DFT results

Within MACE-MPA-0 (machine-learned potential), TaVMn2 in Cmmm, No. 65 is found to have a volume of 13.2 Å³/atom. cubic ScF3 was studied in r2SCAN (remark: without LO-TO splitting), where its highest zone-center phonon equals 468 cm-1. As measured, it has a highest zone-centre phonon of 520 cm⁻¹ (powder, infrared absorption band).